First-principles data

With AM05, we obtain for hexagonal SrIr3Ga2 in P6/mmm a mean atomic volume of 17.4 Å3/atom. As measured, LiGaO2 (Pna21) has a volume of 10.75 Å³/atom (diffraction). With SevenNet-0 (machine-learned potential), we obtain for tetragonal LiGaO2 in I-42d a mean atomic volume of 11.2 Å3/atom. Calculations on SnGeO4 in Pmmm with DD-r2SCANH yield a calculated band-gap energy of 3.92 eV. Calculations on PF3 in Ama2 with BEEF-vdW yield a wavenumber of the lowest-lying optical phonon at the Brillouin zone centre (negative if imaginary) of 41.55 cm⁻¹. With DFT (LDA), we obtain for tetragonal MnGaSi in I4/mmm a mean atomic volume of 12.8 Å3/atom. With r2SCAN+D3(BJ), we obtain for tetragonal In4NPAs2 in P-42m a density of states within about 0.2 eV of the Fermi energy of 0.069 states/eV per atom. Calculations on orthorhombic Pd3Au in Cmmm with optB88-vdW yield a calculated band-gap energy of 0.00 eV. With DFT-HSE06, we obtain for monoclinic Ba3SrC8 in C2 ([100], [010] shear strain component = +5.4%) a calculated min. direct gap of 3.582 eV, a strain energy of 5.589 meV atom⁻¹ and a shear stress σ_s of 1.456 GPa.